Calculated properties

Task: estimate the DFT-PBEsol result for TiHfPb₂O₆ in Fm-3m.
Answer: calculated energy gap 2.4 eV

Task: estimate the TPSS result for Cu₂NiRh₂ in Immm.
Answer: calculated energy gap 0.0 eV

Q: What does DFT-PBE give for TaHfBa₂O₆ in P4/mmm (under uniaxial strain of -3.6% in the [001] direction)?
A: The calculated energy gap is 0.0 eV.

Task: estimate the PW91 result for PbTaSe₂ in P-6m2.
Answer: calculated energy gap 0.0 eV
Experimentally, it has a band gap of 0 eV (a metal, no gap).

Task: estimate the DFT-PBEsol result for Ga3PSb2 in P3m1 (+2% uniaxial strain along [11-20]).
Answer: calculated energy gap 0.0 eV

Task: estimate the PBE0@PBE result for InGaN2 in Cm (+3% uniaxial strain along [001]).
Answer: calculated energy gap 2.1 eV
As measured, In0.5Ga0.5N (alloy, wurtzite, P63mc) has a band gap of 1.75 eV (film, 295 K, optical absorption).

Task: estimate the rev-vdW-DF2 result for GaAlBN3 in Cmcm.
Answer: calculated energy gap 2.4 eV

Q: What does DFT-HSE06 give for Ga₅BN₆ in R3?
A: The calculated energy gap is 3.7 eV.

Task: estimate the HSE06@PBE result for NbTaLi₂O₆ in R-3.
Answer: calculated energy gap 4.8 eV

Task: estimate the DFT-PBEsol result for NiPt₃Co₂ in C2/m.
Answer: calculated energy gap 0.0 eV

Task: estimate the WC result for Ga₂InSc₃N₆ in C2.
Answer: calculated energy gap 1.5 eV

Q: What does BLYP give for WTaN₂ in Cm?
A: The calculated energy gap is 0.0 eV.

Task: estimate the DFT-PBEsol result for InCuSTe in I2₁2₁2₁.
Answer: calculated energy gap 0.0 eV

Task: estimate the PBEsol0 result for Ga₂AlLuO₆ in Cm.
Answer: calculated energy gap 5.0 eV

Q: What does DFT-PBEsol give for GaInPAs in Cm?
A: The calculated energy gap is 0.3 eV.

Q: What does RPBE give for SnCdMgGeO₆ in R3 (under uniaxial strain of +1% in the [1-100] direction)?
A: The calculated energy gap is 1.6 eV.